PBE+D3(BJ) run on Ti₄HfSe₁₀ (space group P3̄m1), +2.4% biaxial strain parallel to (0001) finished: lattice parameter along the a axis = 3.619 Å, c-axis lattice parameter = 29.07 Å, mass density = 5.842 g/cm3, mean nearest-neighbour (NN) spacing = 2.586 Å, minimum distance from Ti to its nearest neighbors = 2.569 Å, first-shell Ti bond distance (max.) = 2.572 Å
GGA-PBEsol run on Ru₂NbTa (space group P4/mmm), +0.75% biaxial strain parallel to (001) finished: lattice parameter along the a axis = 3.054 Å, c-axis lattice parameter = 6.708 Å, mass density = 12.64 g/cm3, mean nearest-neighbour (NN) spacing = 2.701 Å, minimum distance from Ta to its nearest neighbors = 2.668 Å, first-shell Ta bond distance (max.) = 2.668 Å
rev-vdW-DF2 run on MoHfSeTe₃ (space group P3m1) finished: lattice parameter along the a axis = 3.644 Å, c-axis lattice parameter = 13.70 Å, mass density = 7.759 g/cm3, mean nearest-neighbour (NN) spacing = 2.742 Å, minimum distance from Hf to its nearest neighbors = 2.653 Å, first-shell Hf bond distance (max.) = 2.889 Å
GGA-PBEsol run on VTiSi₄ (space group Amm2), -2.4% biaxial strain parallel to (010) finished: lattice parameter along the a axis = 3.467 Å, length of lattice vector b = 3.525 Å, c-axis lattice parameter = 12.70 Å, mass density = 4.518 g/cm3, mean nearest-neighbour (NN) spacing = 2.454 Å, minimum distance from Si to its nearest neighbors = 2.372 Å
GGA-PBEsol run on CoAsO3 (space group R3c), +2% biaxial strain in the (0001) plane finished: lattice parameter along the a axis = 5.349 Å, c-axis lattice parameter = 12.84 Å, mass density = 5.697 g/cm3, mean nearest-neighbour (NN) spacing = 1.922 Å, minimum distance from O to its nearest neighbors = 1.919 Å, first-shell O bond distance (max.) = 1.953 Å
GGA-PBE run on GaInCu₂Se₄ (space group I4̄2m), under uniaxial strain of +1.5% in the [001] direction finished: lattice parameter along the a axis = 5.755 Å, c-axis lattice parameter = 11.67 Å, mass density = 5.391 g/cm3, mean nearest-neighbour (NN) spacing = 2.475 Å, minimum distance from In to its nearest neighbors = 2.653 Å, first-shell In bond distance (max.) = 2.653 Å
LDA run on GeP (germanium phosphide), sheet finished: lattice parameter along the a axis = 3.578 Å, length of lattice vector b = 20.96 Å, mean nearest-neighbour (NN) spacing = 2.324 Å, vertical distance between the top and bottom atoms = 4.902 Å, minimum distance from Ge to its nearest neighbors = 2.317 Å, first-shell Ge bond distance (max.) = 2.441 Å
rev-vdW-DF2 run on CoAuSb4 (space group C2/m) finished: lattice parameter along the a axis = 12.66 Å, length of lattice vector b = 3.090 Å, c-axis lattice parameter = 7.333 Å, mass density = 8.993 g/cm3, mean nearest-neighbour (NN) spacing = 2.784 Å, conventional-cell β = 107.0 °
GGA-PBEsol run on γ-TiCu (space group P4/nmm) finished: lattice parameter along the a axis = 3.082 Å, c-axis lattice parameter = 5.843 Å, mass density = 6.668 g/cm3, mean nearest-neighbour (NN) spacing = 2.569 Å, minimum distance from Ti to its nearest neighbors = 2.608 Å, first-shell Ti bond distance (max.) = 3.125 Å; vs lab value: a = 3.118, c = 5.921 Å (θ-CuTi); TiCu (amorphous): density 6.25 g/cm³
PBE+D3(BJ) run on GeSn₃S₅Se₃ (space group Pm) finished: lattice parameter along the a axis = 6.355 Å, length of lattice vector b = 3.677 Å, c-axis lattice parameter = 11.68 Å, mass density = 5.024 g/cm3, mean nearest-neighbour (NN) spacing = 2.561 Å, conventional-cell β = 90.21 °
rev-vdW-DF2 run on Sn₅Ge₃O₈ (space group Cm) (remark: doubtful: the cell's symmetry or starting geometry may have kept it from a lower structure) finished: lattice parameter along the a axis = 4.951 Å, length of lattice vector b = 4.633 Å, c-axis lattice parameter = 23.33 Å, mass density = 5.831 g/cm3, mean nearest-neighbour (NN) spacing = 2.039 Å, conventional-cell β = 90.63 °
PBE+U run on V₂CoMgO₇ (space group C2) finished: lattice parameter along the a axis = 7.695 Å, length of lattice vector b = 8.356 Å, c-axis lattice parameter = 10.27 Å, conventional-cell β = 111.5 °
GGA-PBEsol run on CuAuRb₂O₄ (space group Amm2) (remark: doubtful) finished: lattice parameter along the a axis = 5.750 Å, length of lattice vector b = 4.818 Å
GGA-PBE run on fluorite-type CoSi2 (space group Fm-3m), +2% uniaxial strain along [111] finished: lattice parameter along the a axis = 5.375 Å, mass density = 4.926 g/cm3, mean nearest-neighbour (NN) spacing = 2.323 Å, minimum distance from Co to its nearest neighbors = 2.323 Å, first-shell Co bond distance (max.) = 2.342 Å, average transverse strain = -0.594 %; vs lab value: unstrained CoSi2 (Fm-3m): a = 5.365 Å; unstrained CoSi2 (cubic, Fm-3m): density 5 g/cm³
GGA-PBE run on NbScSr₄O₈ (space group C2/m), under uniaxial strain of +0.5% in the [010] direction finished: lattice parameter along the a axis = 13.39 Å, length of lattice vector b = 4.068 Å, c-axis lattice parameter = 8.113 Å, mass density = 4.865 g/cm3, mean nearest-neighbour (NN) spacing = 2.147 Å, minimum distance from Sr to its nearest neighbors = 2.397 Å
GGA-PBE run on MgCdZnTe3 (space group P3m1), +0.5% biaxial strain in the (0001) plane finished: lattice parameter along the a axis = 4.566 Å, c-axis lattice parameter = 11.16 Å, mass density = 4.820 g/cm3, mean nearest-neighbour (NN) spacing = 2.763 Å, minimum distance from Mg to its nearest neighbors = 2.803 Å, first-shell Mg bond distance (max.) = 2.814 Å
GGA-PBEsol run on Cs2BaSnI6 (space group P4/m), -0.5% biaxial strain in the (001) plane finished: lattice parameter along the a axis = 8.677 Å, c-axis lattice parameter = 6.561 Å, mass density = 4.314 g/cm3, mean nearest-neighbour (NN) spacing = 3.310 Å, minimum distance from I to its nearest neighbors = 3.099 Å, first-shell I bond distance (max.) = 3.353 Å
GGA-PBE run on Ir5CoAl6 (space group Cmmm) finished: lattice parameter along the a axis = 4.241 Å, length of lattice vector b = 12.73 Å, c-axis lattice parameter = 5.971 Å, mass density = 12.18 g/cm3, mean nearest-neighbour (NN) spacing = 2.563 Å, minimum distance from Co to its nearest neighbors = 2.544 Å
GGA-PBEsol run on Cu (space group Fm-3m) finished: lattice parameter along the a axis = 3.558 Å, mass density = 9.373 g/cm3, mean nearest-neighbour (NN) spacing = 2.516 Å; vs lab value: a = 3.615 Å (fcc), density 8940 kg/m³, or 8.94 g/cm³ (annealed)
GGA-PBEsol run on Cd₃Ni₄Si₃ (space group Pm) finished: lattice parameter along the a axis = 5.468 Å, length of lattice vector b = 3.885 Å, c-axis lattice parameter = 6.817 Å, mass density = 7.525 g/cm3, mean nearest-neighbour (NN) spacing = 2.395 Å, conventional-cell β = 90.22 °
GGA-PBE run on Ni₂Co₂GeSi₃ (space group Pm), -1% biaxial strain parallel to (001) finished: lattice parameter along the a axis = 5.208 Å, length of lattice vector b = 3.178 Å, c-axis lattice parameter = 5.939 Å, mass density = 6.624 g/cm3, mean nearest-neighbour (NN) spacing = 2.290 Å, minimum distance from Ge to its nearest neighbors = 2.347 Å
GGA-PBE run on Al₄CuTi (space group Amm2), +1% biaxial strain parallel to (001) finished: lattice parameter along the a axis = 3.905 Å, length of lattice vector b = 3.982 Å, c-axis lattice parameter = 11.88 Å, mass density = 3.945 g/cm3, mean nearest-neighbour (NN) spacing = 2.734 Å, minimum distance from Ti to its nearest neighbors = 2.791 Å
GGA-PBEsol run on Cu₂Ni₃Co₂ (space group Cm), under uniaxial strain of +1.6% in the [001] direction finished: lattice parameter along the a axis = 8.166 Å, length of lattice vector b = 2.445 Å, c-axis lattice parameter = 7.546 Å, mass density = 9.338 g/cm3, mean nearest-neighbour (NN) spacing = 2.433 Å, minimum distance from Cu to its nearest neighbors = 2.440 Å
GGA-PBE run on Ga₈P₇As (space group F4̄3m) finished: lattice parameter along the a axis = 11.06 Å, mass density = 4.166 g/cm3, mean nearest-neighbour (NN) spacing = 2.388 Å, minimum distance from Ga to its nearest neighbors = 2.381 Å, first-shell Ga bond distance (max.) = 2.443 Å